{"formula": "Si3AsP2Cl3", "sg": "P31m", "xc": "r2SCAN+rVV10", "formation energy [eV/atom]": -0.69}
{"formula": "potassium barium antimonide (KBaSb)", "sg": "F-43m", "xc": "hybrid DFT (HSE06)", "calculated band gap [eV]": 1.77}
{"formula": "KNaAgBi", "sg": "P4/nmm", "xc": "r2SCAN+rVV10", "magnetic moment [μB/atom]": 0.00}
{"formula": "rhenium beryllium aluminum silicide (Re3BeAlSi4)", "sg": "Imm2", "case": "pair: Be Si", "xc": "a learned potential", "cost of the cheapest exchange of two atoms by a learned potential [eV]": -0.01, "height of the lowest other order in a small cell by a learned potential [meV per atom]": -19}
{"formula": "intermetallic TiNbMo4", "sg": "P4/mmm", "xc": "DFT (r2SCAN)", "phonon-limited resistivity at 300 K along the best direction in r2SCAN [μΩ cm]": 5.79, "ratio of the highest to the lowest resistivity by direction in r2SCAN": 1.98, "phonon-limited resistivity at 77 K by Ziman's formula in r2SCAN [μΩ cm]": 0.75, "rise of the phonon-limited resistivity with temperature at 300 K in r2SCAN [% per K]": 0.383, "Drude lifetime of the electrons at 300 K in r2SCAN [fs]": 16.8, "plasma energy in r2SCAN [eV]": 6.47}
{"formula": "lanthanum palladium silicide (LaPd2Si2)", "sg": "I4/mmm", "xc": "phonons alone in r2SCAN, at 300 K", "mean free path of electrons at 300 K in r2SCAN [nm]": 7.6}
{"formula": "intermetallic Na2Au3Sn", "sg": "R-3m", "xc": "anisotropic Eliashberg theory in r2SCAN", "superconducting temperature by anisotropic Eliashberg theory in r2SCAN [K]": 0.3}
{"formula": "ordered In1.5Al0.5F3", "sg": "Pnnm", "xc": "DFT (r2SCAN)", "formation energy [eV/atom]": -2.63}
{"formula": "Ba5Ca3Nb9O27", "sg": "R3", "xc": "DFT (r2SCAN)", "density [g/cm³]": 5.76, "energy above competing phases [meV/atom]": 47, "cohesive energy [eV/atom]": 6.51, "states at Fermi level [per eV per atom]": 0.23}
{"formula": "ZnCN2", "sg": "R3m", "xc": "DFT (r2SCAN)", "formation energy [eV/atom]": -0.14}
{"formula": "intermetallic Li2PtBi", "sg": "F-43m", "xc": "r2SCAN+rVV10", "volume [Å³/atom]": 17.0}
{"formula": "tin oxide (SnO2)", "sg": "I-42d", "xc": "r2SCAN+rVV10", "volume [Å³/atom]": 20.8, "lab value": "SnO2 (P42/mnm): volume = 11.92 Å³/atom (diffraction)"}
{"formula": "NaTi2N3", "sg": "P-3m1", "xc": "DFT (PBEsol)", "remark": "without LO-TO splitting", "highest zone-center phonon [cm-1]": 677}
{"formula": "magnesium nickel silicide (Mg2Ni3Si)", "sg": "R-3m", "xc": "DFT (r2SCAN)", "volume [Å³/atom]": 12.9}
{"formula": "La2Ga2I", "sg": "P-6m2", "xc": "DFT (r2SCAN)", "magnetic moment [μB/atom]": 0.00}
{"formula": "BaMn2Bi2", "sg": "I4/mmm", "xc": "DFT (r2SCAN)", "electron effective mass [m_e]": 0.42}
{"formula": "NaGe3P3", "sg": "Pmc21", "xc": "r2SCAN+rVV10", "lowest optical vibration at Γ [cm⁻¹]": 47, "highest vibration at Γ, with the longitudinal shift [cm⁻¹]": 403}
{"formula": "SnI2", "sg": "C2/m", "xc": "hybrid DFT (HSE06)", "calculated least direct gap [eV]": 2.08, "lab value": "SnI2 (layered 2H-PbI2 type (1T) monolayer, P-3m1): band gap = 2.9 eV (monolayer, film, scanning tunnelling spectroscopy)"}
{"formula": "LuPtGe", "sg": "Pnma", "xc": "r2SCAN, from the optical spectrum", "plasma energy of the free electrons [eV]": 4.26}
{"formula": "sodium carbide (Na2C2)", "sg": "I41/acd", "xc": "hybrid DFT (HSE06)", "calculated band gap [eV]": 4.68}
{"formula": "thallium copper selenide (TlCu2Se2)", "sg": "I4/mmm", "xc": "anisotropic Eliashberg theory in r2SCAN", "superconducting temperature by anisotropic Eliashberg theory in r2SCAN [K]": 0.0}
{"formula": "CaLu2Te2Br4", "sg": "C2/m", "xc": "r2SCAN+rVV10", "electron effective mass [m_e]": 0.73}
{"formula": "NaTl-type LiCd", "sg": "Fd-3m", "xc": "PBEsol with the coupling to phonons", "Sommerfeld coefficient γ [mJ/(mol K²)]": 2.15}
{"formula": "Ca2Pd2Hg", "sg": "Immm", "xc": "r2SCAN, from the optical spectrum", "plasma energy of the free electrons [eV]": 5.24}